## CoSb2O4 in P42/m
r²SCAN+U and PBEsol+U results
static permittivity: 10.4

## RbMg(CO3)F in P-62m
r²SCAN results
static permittivity: 6.4

## MoBr3 in P63/mcm
r²SCAN+U+rVV10 and HSE06 results
static permittivity: 5.1

## galena (PbS) in Fm-3m
r²SCAN and r²SCAN+rVV10 results
static permittivity: 193.0
measured: static permittivity 175 (Lyddane-Sachs-Teller relation with measured phonon frequencies)